DFT results

At the DFT-LDA level, TiZrSiGe (Pm) (at a pressure of 3 GPa) shows a N(E) within ~0.2 eV of EF of 0.267 states/eV per atom.
At the GGA-PBE level, Zr2SrBaO6 (Amm2) shows a conduction-band effective mass of 0.50 m₀.
According to PBE+D3(BJ), tsumoite (bismuth monotelluride) ((0001) plane strained biaxially by -0.8%) has a strain energy per atom of 0.792 meV/atom and a mean in-plane normal stress in the tension-positive convention of -0.505 GPa.
According to GGA-PBEsol, TaSbO5 (Amm2) (-0.8% uniaxial deformation along [010]) has a longest center-to-vertex distance in the O coordination polyhedron of 2.209 Å and a mean ε_trans of 0.201 %.
According to revPBE, Ruddlesden–Popper V2Sr3O7 (I4/mmm) has a N(E) within ~0.4 eV of EF of 0.339 states/eV per atom.
According to r2SCANh, ZrGeO4 (zirconium orthogermanate) (P-4m2) has a calculated bandgap energy of 2.19 eV.
At the DFT-LDA level, Ti5C2N3 (R-3m) ((0001) plane strained biaxially by -2%) shows an atomic volume of 9.0 Å³/atom.
According to GGA-PBE, GeSi3 (P2/m) (+1% uniaxial strain along [100], other dimensions held) (remark: without LO-TO splitting) has a top zone-centre optical mode of 482 cm^-1. In experiments on Si0.75Ge0.25 (diamond-type random alloy, Fd-3m), the highest zone-centre phonon is 502 cm⁻¹ (film, 300 K, Raman scattering).
According to GGA-PBEsol, Zn6Cd2S7Se (P3m1) (biaxially strained by +1.6% in the (0001) plane, cell otherwise fixed) has a strain energy per atom of 4.289 meV/atom.
According to GGA-PBEsol, SnGe2Te3 (I4/mmm) (at a pressure of 4.5 GPa) has a relative volume variation of -7.327 %.
At the GGA-PBEsol level, AuLiBr2 (R-3m) shows a direction-averaged hole mass mh (harmonic mean) of 0.699 m₀.
According to GW (G0W0 from PBE), stishovite (silicon(IV) oxide) (P42/mnm) (at a pressure of 9 GPa) has a calculated minimum direct energy gap of 8.326 eV. As measured, SiO2 (P42/mnm) at ambient pressure has an optical gap of 8.75 eV (single crystal, 290 K, optical absorption threshold).